monoclinic In₃Al₂Sb₅ (space group C2) by r2SCAN => computed E_gap 0.79 eV
fcc VH₂ by PBE => lowest zone-center optical phonon frequency (negative if imaginary) 1150 cm^-1
alpha-Fe by LAK => computed E_gap 0.00 eV [lab value: band gap 0 eV (a metal, no gap)]
rhombohedral Na₂NbNO₆ (space group R32), under 5 GPa by PBEsol => computed direct gap E_g,dir 1.915 eV
rhombohedral MgMn₄S₆ (space group R3̄) by PBEsol => net spin moment 0.03 Bohr magnetons per atom
CuRh2O4 (space group Fd-3m) by r2SCAN (remark: doubtful: it includes the strain energy of another functional's geometry) => ΔE_f -0.77 eV atom⁻¹
SrI2 (space group Fm-3m), -1.5% biaxial strain in the (001) plane by r2SCAN => atomic volume 42.3 A^3/atom [lab value: unstrained SrI2 (Pbca): volume 41.45 Å³/atom (diffraction)]
hexagonal InGaTe₂ (space group P6₃mc) by PBE+D4 => ΔE_f -0.37 eV atom⁻¹
tetragonal LaSc₂S₄I (space group P4/mmm), uniaxial strain ∥ [100]: -2% by PBEsol (remark: without LO-TO splitting) => highest optical phonon frequency at Γ 333 cm^-1
orthorhombic SnO (space group Pmn2₁) by optB88-vdW => shear modulus (VRH average) 8.78 GPa, modulus of elasticity (Hill average) 22.16 GPa, Voigt-Reuss-Hill Poisson ratio ν_VRH 0.262
rhombohedral TaSi₄C₅ (space group R3m) by SevenNet-0 (machine-learned potential) => atomic volume 11.1 A^3/atom
BaCd2Sb2 (space group P-3m1) by r2SCAN => computed direct gap E_g,dir 0.250 eV
SrHF (space group F-43m) by PBEsol => low-frequency dielectric constant 8.2
cubic Hf₃TiN₄ (space group Pm3̄m), uniaxial strain ∥ [111]: +1.5% by SevenNet-l3i5 (machine-learned potential) => strain energy 2.069 meV atom⁻¹, uniaxial tensile stress (negative in compression) 3.960 GPa
Bi2In4SeTe8 (space group Cm) by PET-OMat-S+D3(BJ) (machine-learned potential) => atomic volume 30.7 A^3/atom
K2PbCuCl6 (space group Fm-3m), at 1 GPa by MACE-MPA-0 (machine-learned potential) => atomic volume 27.8 A^3/atom